Simulation summary

CuNi (P4/nmm)
functional: GGA-PBEsol
cell parameter a: 2.478 Å
c: 7.044 Å
ρ: 9.382 g/cm3
mean NN distance: 2.451 Å
min. internuclear distance: 2.424 Å

double perovskite NbScBa2O6 (Fm-3m)
functional: DFT-LDA
cell parameter a: 8.146 Å
experiment: a = 8.234 Å (X-ray powder diffraction)

PdK2O2 (Immm), (010)-oriented surface, 7.9 Å thin film
functional: GGA-PBEsol
mean NN distance: 2.220 Å
separation of the film's two opposite outermost atomic planes: 5.238 Å
min. internuclear distance: 2.048 Å

In3NiPd (P3m1), (11-20)-oriented surface, 8.9 Å thin film
functional: PET-OMat-S (machine-learned potential)
surface energy: 0.77 J m-2

TlCsIBr2 (P4/mmm)
functional: GGA-PBE
ρ: 4.776 g/cm3
mean NN distance: 3.235 Å
cell parameter a: 5.932 Å
c: 6.166 Å
mean interatomic distance between bromine and its 2 nearest neighbouring atoms: 2.966 Å
mean interatomic distance between iodine and its 2 nearest neighbouring atoms: 3.083 Å

GaAlW2B2 (C2), Zn_{Al} center, substitution level 1/5
functional: GGA-PBE
substitution energy E_sub: 0.44 eV

TaCuS3 (Pnma), (001)-oriented surface, 17.5 Å thin film
functional: HSE
electron affinity χ: 4.96 eV

Cu3Pt (P2/m)
functional: GGA-PBEsol
density of states within about 0.2 eV of the Fermi energy: 0.344 states/eV per atom

MnFe2 (Fmmm), (001) surface, 11.9 Å film
functional: GGA-PBE
remark: doubtful: it includes the strain energy of another functional's geometry
surface energy: 2.83 J m-2

WNbSe4 (P-6m2), neutral Nb_{W} center, supercell of 24 atoms
functional: DFT-LDA
remark: doubtful
density of states within about 0.4 eV of the Fermi energy: 0.530 states/eV per atom

ordered WSe1.5Te0.5 (C2/m), isolated sheet, thickness 1 layer
functional: vdW-DF-cx
remark: doubtful
electron affinity χ: 3.87 eV

PbSiGe2 (P3m1), neutral Pb_{Ge} center (next to 3 Ge and 1 Si), 36-atom supercell, referenced to the pure elements
functional: GGA-PBEsol
defect formation enthalpy ΔHf: 0.57 eV

WS2, neutral S vacancy in a sheet, 36-atom cell
functional: GGA-PBE
electron affinity χ: 4.29 eV

Ti4SiPd (P-6m2), (11-20) surface, 4.5 Å film
functional: PW91
vacuum work function: 3.54 eV

Mg3I5Cl (P31m)
functional: r²SCAN
remark: doubtful
directionally averaged hole effective mass (harmonic mean): 0.707 m₀

HfZrN2 (P-3m1), Bi substituting for Hf, 1 in 8
functional: r²SCAN
density of states within about 0.4 eV of the Fermi energy: 0.243 states/eV per atom

SnZrS4 (Imma), (110)-oriented surface, 7.7 Å thin film
functional: optB88-vdW
electron affinity χ: 5.52 eV

β-FeB (Pnma), (001)-oriented surface, 8.0 Å thin film
functional: GGA-PBEsol
magnetic moment per atom: 0.90 μ_B/atom

Bi2Sb6SeS5Te6 (Pm)
functional: DFT-LDA
ΔHf: -0.21 eV atom⁻¹

3R-MoS2 (R3m), sheet, 5 layers
functional: PBE+D3(BJ)
cleavage energy Ecl: 0.55 J m-2

GaAlO3 (R3m)
functional: HSE
calculated smallest valence-to-conduction band gap at the same k-point: 3.607 eV
experiment: GaAlO3 (alloy, R-3c): band gap = 6.45 eV (film, XPS energy-loss onset)

NbWS3Se (C2/m), sheet, 1 layer
functional: rev-vdW-DF2
density of states within about 0.2 eV of the Fermi energy: 0.577 states/eV per atom

RuScB (P31m), neutral V_{B} center (9-fold site), supercell of 27 atoms
functional: GGA-PBEsol
density of states within about 0.4 eV of the Fermi energy: 0.551 states/eV per atom

ZrCeO2S2 (R3m), isolated sheet, thickness 1 layer
functional: PBE+D3(BJ)
remark: doubtful
directionally averaged hole effective mass (harmonic mean): 0.701 m₀